HSE06 hybrid DFT predicts that ordered CaHf0.5Zr0.5Sb2 (space group No. 10) has a bulk modulus of 59 GPa.

N12 gives MgAc2O4 (space group No. 139) a bulk modulus of 142 GPa.

r²SCAN+D3(BJ) predicts that NbPtS3Se (space group No. 156) has a bulk modulus of 51 GPa.

DFT (PBEsol) gives Ba2SrO3 (space group No. 164) a bulk modulus of 82 GPa.

DFT (PBEsol) gives CrW3Cu4Al4 (space group No. 107) a bulk modulus of 177 GPa.

PET-MAD-S 1.6+D3(BJ) (machine-learned potential) predicts that KPbSb (space group No. 186) has a bulk modulus of 22 GPa.

DFT (PBEsol) gives MgCu2Zn (space group P4/mmm) a bulk modulus of 102 GPa.

PET-OMat-S (machine-learned potential) predicts that SrCdWMoO8 (space group No. 82) has a bulk modulus of 73 GPa.

HSE06 hybrid DFT predicts that TaVWRu (space group No. 99) has a bulk modulus of 273 GPa.

rVV10 gives LiYBr4 (space group No. 12) a bulk modulus of 18 GPa.

CAM-B3LYP gives Ba2CuAuO4 (space group No. 12) a bulk modulus of 82 GPa.

In experiments on LaAlO3 (R-3c), the bulk modulus is 190 GPa. r2SCAN meta-GGA gives LaAlO3 (space group No. 11) a bulk modulus of 128 GPa.

PBE0-1/3 gives CsYCdBr6 (space group No. 149) a bulk modulus of 12 GPa.

PET-MAD-S 1.6 (machine-learned potential) gives VNb2CN2 (space group I4/mmm) a bulk modulus of 253 GPa.

PET-OMat-S (machine-learned potential) gives Ti8Fe3Ni (space group No. 89) a bulk modulus of 132 GPa.

PET-MAD-S 1.6+D3(BJ) (machine-learned potential) predicts that As2S2Se (space group No. 166) has a bulk modulus of 39 GPa.